## TaSe2 (P-6m2), scheme: MBD-FI, parts: layers
HSE06+TS results
HSE06+TS exfoliation energy: 31.16 meV Å⁻²

## tetragonal AgIn₂PSe₂ (I4̄m2, no. 119)
HSE06 results
theoretical direct gap Eg^dir: 0.86 eV
theoretical electronic band gap Eg with SOC included: 0.79 eV

## C4N6 (Cmce)
evGW0 from r2SCAN results
Eg^dir (evGW₀): 4.97 eV

## NbGa3 (I4/mmm), (110) surface
r2SCAN results
workfunction: 4.01 eV

## body-centered cubic V, ISPIN = 1
r2SCAN+rVV10 results
V/N: 13.2 A^3/atom
measured: V (Im-3m): volume = 13.85 Å³/atom (300 K, diffraction)

## triclinic Sc₇W₁₂ReO₄₈ (P1, no. 1)
r2SCAN results
heat of formation: -2.68 eV atom⁻¹

## hexagonal KAuTe(112̄4) (P6₃/mmc, no. 194)
RPBE results
remark: relaxed again to a c axis 7% longer than its try's
RPBE adsorption energy of H: 0.58 eV
ΔE_OOH* (RPBE): 3.934 eV
H adsorption energy minus OOH adsorption energy (RPBE): -3.35 eV

## monoclinic SrFeTeO₆ (C2, no. 5)
r2SCAN results
heat of formation: -1.80 eV atom⁻¹

## tetragonal Zr₄NbGa₃(210) (I4/mcm, no. 140)
r2SCAN results
workfunction: 4.01 eV

## triclinic La₁₇Sn₆RuO₃₆ (P1, no. 1)
r2SCAN results
density: 5.95 g/cc
signed distance to the hull of all other phases (positive above): 170 meV per atom
cohesive energy: 6.24 eV atom⁻¹

## orthorhombic HfRhSi (Pnma, no. 62), neutral vacancy on the Hf sublattice (V_Hf)
r2SCAN results
vacancy-induced change in total magnetic moment: 0.00 μB

## orthorhombic Y₂AgS (Cmcm, no. 63)
r2SCAN+rVV10 results
shear modulus G: 33 GPa
Young's modulus: 88 GPa

## orthorhombic Sc₄S₃ (Cmmm, no. 65)
r2SCAN results
V/N: 19.1 A^3/atom

## Li2SiO3 (Cmc21), (100) surface
r2SCAN+rVV10 results
IP: 6.17 eV

## Lu2ZrO5 (P-1)
r2SCAN results
heat of formation: -3.78 eV atom⁻¹

## monoclinic FeSbSe (P2₁/c, no. 14)
r2SCAN+rVV10 results
compression modulus: 123 GPa

## mullite-type Bi₂Ga₄O₉
a search for surface states (r2SCAN) results
remark: may differ on a face or cut of like energy; the crystal distorts in a learned potential
surface band gap (semilocal DFT): 3.17 eV

## orthorhombic ordered Mg₀.₂₅Cd₀.₇₅Te (Amm2, no. 38)
DD-RSH-CAM with spin-orbit coupling results
theoretical energy by which the lowest direct gap exceeds the band gap with the DD-RSH-CAM functional: 0.00 eV

## orthorhombic Mg₂HgTe₃ (Cmc2₁, no. 36)
r2SCAN+rVV10 results
shear modulus G: 13 GPa
Young's modulus: 34 GPa

## Ta2Nb3C4 (C2/m), interstitial O
r2SCAN results
single-atom oxygen binding energy in the host: 3.07 eV
relaxation volume of one O interstitial: 3.3 Å3
Δμ_tot of the cell upon incorporation of a single O atom: 0.00 μB

## Ga4SnS4 (Pa-3)
r2SCAN results
V/N: 22.6 A^3/atom

## Y3BiS6 (P21/m)
r2SCAN results
density: 4.62 g/cc
signed distance to the hull of all other phases (positive above): 24 meV per atom
cohesive energy: 5.13 eV atom⁻¹

## cubic Zr₇WN₈ (Fm3̄m, no. 225)
r2SCAN+rVV10 results
density: 8.29 g/cc
signed distance to the hull of all other phases (positive above): 85 meV per atom
cohesive energy: 7.30 eV atom⁻¹
N(EF): 0.37 per eV per atom

## GaSiO3 (P-31m)
r2SCAN+rVV10 results
V/N: 11.3 A^3/atom